Calculations on ordered Na₀.₅Li₁.₅SrS₂ in Cm with HSE yield a computed Eg^dir of 4.482 eV. With PBE0@PBE, we obtain for NaBiF6 in R-3 a computed Eg^dir of 6.089 eV. With TASK, we obtain for Pb₇S₂Se₃Te₂ in R3m a computed Eg^dir of 2.024 eV. With DD-r²SCANH, we obtain for PbTlI₃ in I4/mcm a computed Eg^dir of 2.681 eV. In experiments on PbTlI3 (Cmcm), the band gap is 2.3 eV. Calculations on NbYO₄ in P2₁/c with AM05 yield a computed Eg^dir of 2.062 eV. In the lab, NbYO4 (monoclinic fergusonite, C2/c) shows a band gap of 4.55 eV (powder, UV-vis diffuse reflectance). Calculations on GeSi₅ in Imm2 (at 6 GPa) with HSE12s yield a computed Eg^dir of 1.519 eV. With GGA-PBEsol, we obtain for Bi₄SOSe₂Cl₄ in Cm a computed Eg^dir of 1.645 eV. With GGA-PBEsol, we obtain for tetragonal ZrO₂ (-1% uniaxial strain along [001]) a computed Eg^dir of 4.001 eV. Experimentally, ZrO2 (tetragonal, P42/nmc) has a smallest direct gap of 5.87 eV (film, nanostructure, 5 nm layers in Al2O3 nanolaminate, Al2O3 absorption subtracted, optical transmission and reflection). Calculations on TaAlPb₂O₆ in Fm3̄m (on the lattice of Ba2AlTaO6) with GGA-PBEsol yield a computed Eg^dir of 2.629 eV. Calculations on zircon-type VYO₄ (-4.5% biaxial strain in the (001) plane, other dimensions held) with HSE yield a computed Eg^dir of 4.569 eV. In the lab, unstrained VYO4 (I41/amd) shows a band gap of 3.8 eV. Calculations on Zn₂CdS₃ in I4̄m2 (+3% biaxial strain in the (001) plane) with HSE yield a computed Eg^dir of 2.716 eV. Calculations on Sc₄SiO₈ in C2/m with HSE yield a computed Eg^dir of 5.427 eV. With HLE17, we obtain for Bi₂O₂Se in I4/mmm (+1.5% shear strain between [001] and [110]) a computed Eg^dir of 1.705 eV. With MS-PBEl, we obtain for CdBr₃ in C2 a computed Eg^dir of 2.804 eV. Calculations on Al₂GaP₃ in P3m1 (at 8 GPa) with WC yield a computed Eg^dir of 2.359 eV. With LDA+SOC, we obtain for Ge2SeTe in R3m (remark: doubtful: the gap is so narrow that the bands may be crossed or inverted) a computed Eg^dir of 0.914 eV. Calculations on SrRbCO₃F in P6̄m2 (+2% biaxial strain in the (10-10) plane, other dimensions held) with M06-SX yield a computed Eg^dir of 6.069 eV. With GGA-PBEsol, we obtain for CoCaNaH₆ in F4̄3m a computed Eg^dir of 1.841 eV. Calculations on HfGa₂ZnN₄ in I4̄2m with DD-r²SCANH+SOC yield a computed Eg^dir of 4.288 eV. With rMS-RPBEl, we obtain for ordered Ga₀.₈Al₀.₂As in R3m a computed Eg^dir of 0.881 eV. When Ga0.8Al0.2As (alloy, F-43m) is measured, the band gap is 1.76 eV (film, low temperature, -400 mV bias, photocurrent onset). Calculations on ordered In₀.₅Ga₀.₅P₀.₅As₀.₅ in P3m1 with HSE yield a computed Eg^dir of 1.095 eV. With M05-2X, we obtain for SnGeSi4 in Imm2 (at 0.5 GPa) a computed Eg^dir of 2.662 eV. With GW (G0W0@PBE), we obtain for ordered MgSe₀.₂₅Te₀.₇₅ in I4̄2m (+1.6% biaxial strain in the (001) plane) a computed Eg^dir of 3.418 eV. Calculations on AlInBP₃ in Cm with GW (G0W0@PBEsol) yield a computed Eg^dir of 1.406 eV. Calculations on MgSiO3 in R32 with HSE yield a computed Eg^dir of 7.464 eV and a hole conductivity effective mass (directional harmonic mean) of 2.541 m₀. In experiments on MgSiO3 (enstatite, Pbca), the band gap is 8.8 eV (300 K, normal-incidence specular reflectance). With GFN1-xTB (tight binding), we obtain for anatase TiO₂ (-0.8% biaxial strain in the (001) plane) a computed Eg^dir of 1.796 eV. When unstrained TiO2 (anatase, I41/amd) is measured, the smallest direct gap is 3.98 eV (experiment quoted from earlier work). Calculations on Al₂Zn₅S₈ in I4̄m2 with HSE yield a computed Eg^dir of 3.581 eV. With r²SCAN, we obtain for ordered YSc₀.₅Al₀.₅N₂ in R3m a computed Eg^dir of 1.600 eV. With HSE12, we obtain for NaLi2P in Fm-3m a computed Eg^dir of 3.530 eV. Calculations on YCsSeTe in R3m (on the lattice of CsAcSeTe) with LDA yield a computed Eg^dir of 1.861 eV. Calculations on BeMgGe₂P₄ in I4̄ (-1.2% biaxial strain in the (001) plane) with vdW-DF3-opt2 yield a computed Eg^dir of 1.309 eV. Calculations on Ca2In2S5 in P-3m1 (+1.6% biaxial strain in the (0001) plane) with r²SCAN+D3(BJ) yield a computed Eg^dir of 1.024 eV.